Task: estimate the HSE06@PBE result for gamma-aluminum trihydride (+1% strain applied along the [100] axis).
Answer: calculated direct band gap 4.440 eV
Experiment gives unstrained AlH3 (R-3c) an optical gap of 3.72 eV (powder, UV-vis diffuse reflectance absorption edge).

Task: estimate the HSE06@PBE result for CaK2C2O6 (space group R-3m).
Answer: calculated direct band gap 6.540 eV

Q: What does HSE06@PBE give for ordered Sn0.25Si0.75O2 (space group Cmmm) (+2.25% shear deformation between [010] and [001])?
A: The calculated direct band gap is 5.494 eV.

Q: What does rSCAN give for GaIn2ScN4 (space group P3m1) (at 10 GPa)?
A: The calculated direct band gap is 1.391 eV.

Task: estimate the HSE06@PBE result for Ag2ZnSnS4 (space group I-42m) (-0.75% biaxial strain in the (110) plane).
Answer: calculated direct band gap 1.207 eV

Task: estimate the HSE06@PBE result for ordered Hg0.5Zn0.5S (space group P6_3mc).
Answer: calculated direct band gap 1.360 eV

Q: What does GGA-PBE give for B4Sb2AsP (space group P-42m)?
A: The calculated direct band gap is 0.836 eV.

Task: estimate the r²SCAN result for Pb2HfTiO6 (space group Fm-3m) (+0.75% biaxial strain in the (001) plane).
Answer: calculated direct band gap 2.893 eV

Q: What does HSE06@PBE give for ordered Ge0.5Si0.5O2 (space group P321) (at 3 GPa)?
A: The calculated direct band gap is 6.119 eV.

Q: What does PBE0 give for In3P2As (space group Pmm2)?
A: The calculated direct band gap is 1.653 eV.

Q: What does HSE06@PBE give for PbZnS2 (space group Pmmn)?
A: The calculated direct band gap is 1.549 eV.

Q: What does LDA give for Al4PAsSb2 (space group P1)?
A: The calculated direct band gap is 0.642 eV.

Task: estimate the HSE result for ordered Ga0.2Al0.8P (space group I-4m2) (ε_biax = -1% in the (001) plane).
Answer: calculated direct band gap 2.492 eV

Q: What does LDA give for NaBiO2 (space group R-3m)?
A: The calculated direct band gap is 1.476 eV.

Q: What does SCAN give for ordered Mg0.5Cd0.5Te (space group R3m)?
A: The calculated direct band gap is 1.585 eV.

Q: What does HSE give for half-Heusler yttrium palladium bismuthide (space group F-43m)?
A: The calculated direct band gap is 0.549 eV.
Measurements on it find a band gap of 0.1 eV (4.6 K, scanning tunnelling spectroscopy).